When WMoSe4 (P-6m2) is calculated with hybrid DFT (HSE06), the calculated least direct gap is 1.70 eV. In experiments on WMoSe4 (alloy, P63/mmc), the smallest direct gap is 1.56 eV (optical absorption at room temperature).
When SmHfZr₄GeNbO₁₆ (P1, no. 1) is calculated with DFT (r2SCAN), the lattice thermal conductivity in its best direction at 300 K by the Boltzmann equation in r2SCAN is 2.62 W/(m K).
We ran r²SCAN+rVV10 on the (111̄) face of Ca₂O₂F₂ (P1̄, no. 2) and found that its surface energy is 0.7 J/m2.
We ran DFT (PBEsol) on Mo4Ga3Al17 (C2) and found that its formation energy is -0.2 eV/atom.
When Ta₂Sn₃O₆ (P6₃/mcm, no. 193) is calculated with r²SCAN+rVV10, the volume is 17 Å³/atom.
When SnC₂NH₈I₃ (Pm, no. 6) is calculated with HSE06 with spin-orbit coupling, the excess of the least direct gap over the band gap with spin-orbit coupling in HSE06 is 0.00 eV.
When Al₂Pt₃Ba₃ (P6̄2m, no. 189) is calculated with DFT (r2SCAN), the field gradient Vzz at Al is 3.88 10²¹ V/m², the asymmetry η of the gradient at Al is 0.00 and the quadrupole coupling of ²⁷Al is 13.74 MHz.
We ran r²SCAN+rVV10 on the (0001) face of GeSe₂O₆ (P3̄, no. 147) and found that its surface energy is 0.1 J/m2.